We ran PBE on MoW2VS8 (Pmm2) and found that its density of states within about 0.4 eV of the Fermi level is 0.231 states/eV per atom.
When the (100) surface of YAgTe2 (P-421m) (13.8 Å film) is calculated with PBEsol, the surface energy is 0.5 J/m2.
When the rock-salt lead sulphide(110) surface (10.4-Å-thick slab) is calculated with r²SCAN, the electron affinity is 4.2 eV. As measured, PbS (Fm-3m) has an electron affinity of 4.6 eV (300 K).
When the Pb6SeS5(010) surface (C2/m) (12.8-Å-thick slab) is calculated with PBE, the electron affinity is 3.4 eV.
We ran MACE-MPA-0 (machine-learned potential) on CuSn3O4 (I4mm) (remark: doubtful: it includes the strain energy of another functional's geometry) and found that its formation energy is -1.2 eV/atom.
We ran revPBE+D3(BJ) on substitutional silicon on the gallium site (site 1 of 2) in In3Ga2AlP6 (P3m1) (substitution level 1/6) (remark: doubtful: it includes the strain energy of another functional's geometry) and found that its substitution energy is 1.3 eV.
When substitutional silicon on the gallium site (next to 1 As and 3 P) in CuPt-ordered GaP0.5As0.5 (x_Si = 25%) is calculated with PBEsol, the lattice constant a is 3.969 Å, the lattice constant c is 18.55 Å, the mean distance from the doped site to its 4 nearest neighbours is 2.350 Å and the change in volume per atom is -1.151 %.
We ran PBE on substitutional phosphorus on the sulfur site (next to 1 Mo and 2 Ta) in a sheet of TaMoS4 (x_P = 4.17%) and found that its height between the outermost atoms is 3.175 Å, its mean distance from the doped site to its 3 nearest neighbours is 2.448 Å and its change in area per atom is -0.002 %.
We ran r²SCAN on BaSrHf2O6 (Cmcm) and found that its mean electron effective mass is 0.54 m_e.
We ran PBEsol on the Y2CO(10-10) surface (R-3m) (4.0-Å-thick slab) and found that its density of states within about 0.2 eV of the Fermi level is 0.470 states/eV per atom.
We ran PBE+D3(BJ) on a nanosheet of MoSSe (P63mc) (thickness of 2 layers) and found that its cleavage energy is 0.6 J/m2.
When the 3C-carborundum(110) surface (F-43m) (slab thickness 6.2 Å, H-passivated) is calculated with PBE0@PBE, the theoretical band gap is 4.1 eV. When bulk SiC (cubic 3C zincblende, F-43m) is measured, the band gap is 2.4 eV.